Computed values

1. Ti3Fe2In (space group P4/mmm, no. 123): SevenNet-0 (machine-learned potential) volume 15 Å³/atom
2. CaMgMo2O8 (space group P422, no. 89): SCAN+rVV10 volume 12 Å³/atom
3. SrRhAs (space group P63/mmc, no. 194): PET-OMat-S (machine-learned potential) volume 24 Å³/atom
4. ordered CdSe0.6Te0.4 (space group I-4m2, no. 119): Stillinger-Weber (force field) volume 30 Å³/atom
5. HfZr2S2Te3Se (space group Cm, no. 8): r2SCAN+D3(BJ) volume 28 Å³/atom
6. ScInZnN (space group Cmcm): PBEsol volume 16 Å³/atom
7. CaAl2O4 (calcium monoaluminate) (space group P21/m, no. 11): HSE06 volume 10 Å³/atom [experiment: CaAl2O4 (P21/c): volume = 12.76 Å³/atom (diffraction)]
8. VPtS2Se2 (space group C2/m, no. 12): rVV10 volume 20 Å³/atom
9. ordered Ta0.875Nb0.125N (space group P-6m2, no. 187): HSE12s volume 10 Å³/atom
10. Pt2B (space group Pnnm, no. 58): r2SCAN+SOC volume 13 Å³/atom
11. CsNa2TaSeS3 (space group Cm, no. 8): r²SCAN volume 30 Å³/atom
12. PbSb2O6-type CaSb2O6 (space group P-31m): PBEsol volume 13 Å³/atom [experiment: volume = 13.27 Å³/atom (294 K, diffraction)]
13. WMoS3Te (space group Pm): r2SCAN+D3(BJ) volume 20 Å³/atom
14. Ir2Si (space group Pnma, no. 62): PET-MAD-S 1.6 (machine-learned potential) volume 13 Å³/atom
15. SrMgZn2Si2 (space group C2/m, no. 12): PBEsol volume 20 Å³/atom
16. ZrNiGe (space group P4/nmm, no. 129): r2SCAN+rVV10 volume 16 Å³/atom
17. Sb4SiSe4S4 (space group Imm2, no. 44): MACE-MPA-0 (machine-learned potential) (remark: doubtful: it relaxed to a cell whose proportions differ from the given one's by over 8%) volume 29 Å³/atom
18. Fr8Pd4SbAs3 (space group Imm2): PBEsol volume 38 Å³/atom
19. AgCuSn (space group I4/mmm, no. 139): PBEsol volume 18 Å³/atom
20. TlAsS2 (space group P-1, no. 2): rev-vdW-DF2 volume 26 Å³/atom [experiment: TlAsS2 (P21/c): volume = 25.73 Å³/atom (diffraction)]
21. Al11InSb12 (space group Cm): PBEsol volume 23 Å³/atom
22. CaCuO2 (space group Cmmm, no. 65): PET-OMat-S (machine-learned potential) volume 12 Å³/atom
23. ordered Ta0.5Nb0.5I3Br (space group C2, no. 5): rVV10 volume 35 Å³/atom
24. Cd3Se2Te (space group Fdd2, no. 43): bond-order (force field) volume 30 Å³/atom
25. Pb4AtI7 (space group Cm): rVV10 volume 43 Å³/atom
26. BaAgSbSe3 (space group P21/m): PET-OMat-S+D3(BJ) (machine-learned potential) volume 27 Å³/atom
27. BaCuO4 (space group P-1, no. 2): PBEsol volume 14 Å³/atom
28. Ag8Al (space group I4/mmm): r²SCAN volume 17 Å³/atom
29. ordered Cd0.6Zn0.4Se0.2Te0.4S0.4 (space group Pm, no. 6): MACE-MPA-0 (machine-learned potential) volume 28 Å³/atom
30. Ni6ZnGa8 (space group R-3, no. 148): r²SCAN volume 14 Å³/atom
31. ScPt5Si (space group P4/mmm, no. 123): r²SCAN volume 16 Å³/atom
32. NiAuSn4 (space group P4/mmm): r2SCAN+rVV10 volume 22 Å³/atom